DFT results

According to r2SCAN, cobalt platinum germanide (Co6PtGe4) [No. 156] (remark: doubtful) has a formation energy per atom of 0.00 eV/atom.
At the PET-MAD-S 1.6 (machine-learned potential) level, KYIn2Cl6 [R3] (R3 order with 40% unlike pairs) (remark: doubtful: a label or description may not fit the structure that was computed) shows a ΔE relative to the R3 ordered structure (100% unlike pairs) of 1.088 meV/atom.
At the r2SCAN level, Zr4C2AsSe [No. 187] shows a V/N of 16.5 Å3/atom.
At the r2SCAN level, barium scandium copper selenide (BaScCuSe3) [No. 63] (-3% uniaxial deformation along [100]) shows a mh* (harmonic average over directions) of 0.458 m₀, a strain energy of 6.952 meV/atom and a uniaxial stress (+ tensile, − compressive) of -3.048 GPa.
At the optPBE-vdW level, W2Rh2CoAl5 intermetallic [No. 2] (ordered variant in P-1) shows an electronic density of states near the Fermi level (within about 0.4 eV) of 0.447 states/eV per atom.
According to PET-OMat-S (machine-learned potential), WRh4Al3 intermetallic [No. 139] (remark: without LO-TO splitting) has a highest optical phonon frequency at Γ of 348 1/cm.
According to PBEsol, strontium titanium oxide (SrTiO3) [No. 38] has a ρ of 5.145 g/cc, an average nearest-neighbor distance of 2.071 Å, a cell parameter a of 3.893 Å, a cell parameter along the b axis of 5.514 Å and a unit-cell parameter c of 5.518 Å. Measurements on SrTiO3 (tausonite, cubic perovskite, Pm-3m) find a density of 5.12 g/cm³.
According to PBEsol, ordered Sn0.5Ge0.25Si0.25 [No. 166] (ε_biax = -1.2% in the (11-20) plane) has an electronic density of states near the Fermi level (within about 0.2 eV) of 0.153 states/eV per atom and an average in-plane normal stress (+ tensile, − compressive) of -1.138 GPa.
According to HSE06+D3, InSiTe3 [No. 162] (ε_biax = +0.5% in the (0001) plane) has a computed E_gap of 1.04 eV.
At the Stillinger-Weber (force field) level, Cd3Zn3S2Se4 [P3m1] shows a V/N of 24.2 Å3/atom.
According to SCAN+rVV10, AuTePSe [No. 160] has a computed E_gap of 0.00 eV.
According to PBEsol, titanium indium nitride (Ti6In2N) [No. 164] (P = 4.5 GPa) has a V/N of 15.3 Å3/atom.
At the PBEsol level, CeYNi2Bi2 [P-4m2] (remark: doubtful) shows an electronic density of states near the Fermi level (within about 0.2 eV) of 1.312 states/eV per atom.
At the SG4 level, KVSe2 [P63/mmc] (on the lattice of KNbSe2) shows a bulk modulus K of 45 GPa.
At the vdW-DF-cx level, yttrium nickel silicide (YNi3Si2) [No. 191] shows an electronic density of states near the Fermi level (within about 0.2 eV) of 0.736 states/eV per atom.
According to r2SCAN, ordered Cs0.5Rb0.5AgBr3 [No. 119] (remark: doubtful: the cells may differ in a second way, such as a distortion that only some of them made, so their differences needn't come from the stated change) has an electronic density of states near the Fermi level (within about 0.4 eV) of 0.246 states/eV per atom.
According to r²SCAN0, Ca3Cu2Hg2P4 [P-3m1] (remark: doubtful) has a computed lowest direct bandgap of 1.599 eV.
At the PBEsol level, lithium lanthanum iron oxide (LiLa2FeO6) [No. 148] (+1.5% uniaxial deformation along [0001]) (remark: not the ground state) shows a total magnetic moment per atom of 0.30 Bohr magnetons per atom.
At the LDA level, wilkmanite (Ni3Se4) [C2/m] shows an electronic density of states near the Fermi level (within about 0.2 eV) of 0.531 states/eV per atom.
At the TM level, Mg2Pt9Ni [P4/mmm] shows an electronic density of states near the Fermi level (within about 0.4 eV) of 0.951 states/eV per atom.
At the PBEsol+DMFT level, Fe3CoPdMn intermetallic [No. 156] (P = 5 GPa) shows a computed E_gap of 0.00 eV.
According to MVS, hafnium palladium arsenide (Hf2PdAs4) [No. 115] has a computed E_gap of 0.00 eV.
According to PET-OMat-S+D3(BJ) (machine-learned potential), ordered BaZnSe1.5S0.5 [No. 12] has a bulk modulus K of 26 GPa.
At the PET-MAD-S 1.6+D3(BJ) (machine-learned potential) level, ScBr2I [C2/m] (-2.4% biaxial strain in the (001) plane) shows a strain energy of 6.192 meV/atom and an average in-plane normal stress (+ tensile, − compressive) of -1.301 GPa.
According to HSE03+SOC, Hf4Ni3Zn intermetallic [No. 123] has a computed E_gap of 0.00 eV.
According to r²SCAN+D3(BJ)-ATM, C20H8S2 [No. 14] (P = 3 GPa) has a V/N of 9.2 Å3/atom. As measured, C20H8S2 (P21/c) at ambient pressure has a volume of 10.75 Å³/atom (173 K, diffraction).
According to SCAN, RuMo3 intermetallic [No. 11] (P = 6 GPa) has an electronic density of states near the Fermi level (within about 0.2 eV) of 0.814 states/eV per atom.
At the PBEsol level, As2Ir2O7 [Fd-3m] (remark: doubtful: two programs disagree under PBEsol) shows a n(589 nm) of 2.114 and an extinction coefficient k at 193 nm of 1.929.
At the MACE-MPA-0 (machine-learned potential) level, ordered Zr0.5Ti0.5MnCo [No. 7] shows a V/N of 13.4 Å3/atom.
According to PET-OMAD-S (machine-learned potential), barium ruthenium germanide (BaRu2Ge2) [No. 70] (ε_biax = -1.5% in the (010) plane) has a strain energy of 5.236 meV/atom and an average in-plane normal stress (+ tensile, − compressive) of -2.768 GPa.
According to HSE06, CuCrO2 [P63/mmc] (spins 90° spiral) (remark: doubtful: the k-mesh, or the interpolation on it, may be too coarse) has a ΔE relative to the FM-initialised state of -0.066 meV per Cr atom.
At the SevenNet-0 (machine-learned potential) level, Li2PbPH [No. 63] (remark: doubtful: it relaxed to a cell whose proportions differ from the given one's by over 8%) shows a lowest ω_opt(Γ) (< 0 if imaginary) of -534.2 1/cm.